First-principles data

With r²SCAN, we obtain for PtCuIn₄(101) (P4/mmm) a surface energy of 0.84 J/m2.
Calculations on AgSbTeO2F6 (P21/c) with r²SCAN yield a ΔEf of -1.89 eV/atom.
Calculations on NaNi₆Ge₄ (P6̄m2) with r²SCAN, from the Fermi surface yield an average plasma frequency of 3.26 eV.
With r²SCAN, we obtain for the Clᵢ defect in HfTi₂N₂ (Immm) a Cl binding energy (one added atom) of 0.08 eV, a relaxation volume Ω_rel of an interstitial chlorine atom of 10.4 Å^3 and a change in total magnetic moment of the cell on adding one Cl atom of 0.00 Bohr magnetons.
With r²SCAN, we obtain for SrLaAuSi₃(012) (Fmmm) a work function φ of 3.39 eV.
Calculations on ZnTa2N4 (Fd-3m) with r²SCAN yield a compression modulus of 223 GPa.
With r²SCAN, we obtain for Ta₈Sn (Immm) a compression modulus of 192 GPa.
With RPBE, we obtain for CrB-type LaGa(010) an O adsorption energy (RPBE) of -1.63 eV, a ΔE_ads(CO) at the RPBE level of -0.96 eV and a RPBE adsorption energy difference ΔE_O − ΔE_CO of -0.68 eV.
With r²SCAN, we obtain for La₃IrSn (Pnma) a net magnetization of 0.00 μ_B/atom.
With r²SCAN, we obtain for ordered GaSb₀.₁₂₅As₀.₈₇₅(331) (F4̄3m) (remark: may be polar) a surface energy of 0.86 J/m2.
Calculations on Ba₂LaBiO₆ (P2₁/c) with HSE06 yield a calculated minimum direct energy gap of 3.93 eV, a calculated fundamental gap including spin–orbit effects of 3.64 eV, a ρ of 7.07 g/cm3 and an energy relative to competing phases of -56 meV/atom. Experiment gives Ba2LaBiO6 (C2/m) a band gap of 1.6 eV (optical absorption).
With r²SCAN, we obtain for Pd₄Cu₃Si (I4/mmm) a ρ of 10.17 g/cm3, an energy relative to competing phases of 31 meV/atom, a cohesive energy (E_coh) of 4.41 eV/atom and an electronic density of states at the Fermi level N(EF) of 0.29 per eV per atom.